C12H16N2NiO8 (P-1): calculated and measured properties

Volume
- measured: 8.76 Å³/atom (123 K, diffraction)
- calculated, r²SCAN+rVV10: 8.38 Å³/atom